Calculated properties

At the LDA level, Cd3ZnS2Se2 (I4/mmm, no. 139) (remark: doubtful) shows a density of states within about 0.2 eV of the Fermi level of 0.172 states/eV per atom.
At the r2SCAN level, Mg2SbCl (P3m1, no. 156) shows a calculated band gap of 1.4 eV.
At the HSEsol level, CdI2-type zirconium diselenide shows a calculated smallest direct gap of 1.758 eV. Experimentally, ZrSe2 (P-3m1) has a smallest direct gap of 1.61 eV.
At the PBEsol level, rock-salt TiN (Fm-3m) shows a bulk modulus of 304 GPa. In the lab, it shows a bulk modulus of 282 GPa (powder, radial X-ray diffraction in a diamond-anvil cell at 54.7 degrees).
At the PBEsol level, L12 La3In (Pm-3m, no. 221) shows a density of states within about 0.2 eV of the Fermi level of 1.378 states/eV per atom, a mean Fermi velocity of 3.074 10⁵ m/s, a shear modulus (Hill average) of 21.04 GPa, a Young's modulus (Hill average) of 54.39 GPa, an elastic constant C11 of 63.30 GPa and an elastic constant C12 of 33.95 GPa.
At the PBEsol level, Li4Zn2SiGeO8 (Pm, no. 6) shows a volume of 10 Å³/atom.
According to PET-OMat-S (machine-learned potential), TaNbCo4 (P-6m2) (+2% biaxial strain in the (0001) plane) has a volume of 13 Å³/atom.
According to PBE+U, Ag2FeF4 (P4122, no. 91) has a formation energy of -1.8 eV/atom.
At the rigid-ion Morse (force field) level, Si2GeO6 (C222, no. 21) (-2% isotropic strain within the (100) plane) shows a volume of 15 Å³/atom.
At the GFN1-xTB (tight binding) level, WSSe (P-6m2) (P-6m2 order with 35% unlike pairs) shows a calculated band gap of 0.3 eV. When WSSe (P3m1) is measured, the optical gap is 1.84 eV (film, 1 layer, photoluminescence band centre).
According to LDA, manganese germanium nitride (P3m1, no. 156) (-1% isotropic strain within the (0001) plane) (remark: not the ground state) has a density of states within about 0.2 eV of the Fermi level of 0.519 states/eV per atom, a mean Fermi velocity of 2.374 10⁵ m/s, a spin polarisation near the Fermi level of -50.91 % and a largest spin moment on one atom of 1.937 μB. Experiment gives unstrained MnGeN2 (Pna21) an ordered moment of 3.5 μB (for Mn, 298 K).
At the PBEsol level, Co4FePt3 (I4/mmm, no. 139) shows a volume of 12 Å³/atom.
At the PBEsol level, IrPt2NiSi4 (Pm) (-1.5% biaxial strain in the (100) plane) shows a volume of 14 Å³/atom.
According to HSEsol, PZO (Amm2, no. 38) (+1.2% isotropic strain within the (001) plane) has a calculated smallest direct gap of 3.858 eV.
According to PBE, In2GaAlO6 (Cm) (remark: doubtful) has a hole mass (harmonic mean over directions) of 3.663 m_e.
According to LAK, indium (C2/m, no. 12) has a density of states within about 0.4 eV of the Fermi level of 0.464 states/eV per atom.
According to WC, Hf2TiC2N (P-3m1, no. 164) has a density of states within about 0.2 eV of the Fermi level of 0.181 states/eV per atom.
According to PBEsol, Ba2HfZrO6 (P4/mmm, no. 123) (-0.8% isotropic strain within the (110) plane) has a mean electron effective mass of 0.48 m_e.
At the r2SCAN level, CdCr3Mn4O12 (R-3, no. 148) shows a net magnetic moment of 1.2 μB/atom.
According to MACE-MPA-0 (machine-learned potential), Mg2CdZnTe4 (R3m, no. 160) has a volume of 34 Å³/atom.
According to r2SCAN+rVV10, LaOBiTe2 (P4/nmm, no. 129) has a lowest optical phonon at the zone centre (negative if imaginary) of 20.03 cm⁻¹.
According to GW (G0W0 from PBEsol), STO (Amm2, no. 38) (biaxially strained by +2% in the (010) plane, cell otherwise fixed) has a calculated smallest direct gap of 4.355 eV. As measured, unstrained SrTiO3 (cubic perovskite) has a smallest direct gap of 3.75 eV (298 K, Gamma-Gamma).
At the PBEsol level, In3GaP3Sb (Pm) (+1% uniaxial strain along [010]) shows a longest distance from P to its first shell of neighbours of 2.645 Å and a mean transverse strain of -0.263 %.
At the HSE06@PBE level, GeSb2O6 (P-31m, no. 162) shows a calculated smallest direct gap of 2.978 eV.
According to MACE-MPA-0 (machine-learned potential), an atomically thin sheet of stannous oxide (biaxial in-plane strain ε = +0.8%) has a lowest optical phonon at the zone centre (negative if imaginary) of 77.92 cm⁻¹.
At the SCAN level, SnReS3Se (P3m1, no. 156) (uniaxial ε_[0001] = +2.4%, ε_⊥ = 0) shows a density of states within about 0.2 eV of the Fermi level of 0.416 states/eV per atom.
According to rSCAN, MgCd3Cu2O6 (P3m1, no. 156) (+1.6% isotropic strain within the (0001) plane) has a density of states within about 0.4 eV of the Fermi level of 0.267 states/eV per atom.
According to revPBE+D3(BJ), K4NaAgCl6 (Cmmm) has a mean electron effective mass of 0.54 m_e.
According to LDA, GaNO4 (I-4) has an elastic constant C13 of 55.09 GPa, an elastic constant C33 of 73.85 GPa and an elastic constant C44 of 34.97 GPa.
At the HSE06 level, HfVSe4 (P21/c, no. 14) shows a largest spin moment on one atom of 1.655 μB.
According to rigid-ion Morse (force field), scandium aluminate (R3c, no. 161) (P = 2 GPa) has a lowest optical phonon at the zone centre (negative if imaginary) of 225.1 cm⁻¹.
According to WC, monoclinic dicopper tin trisulfide (-2.4% isotropic strain within the (001) plane) has an energy relative to the unstrained cell of 9.619 meV/atom and a mean in-plane stress, positive in tension of -3.229 GPa.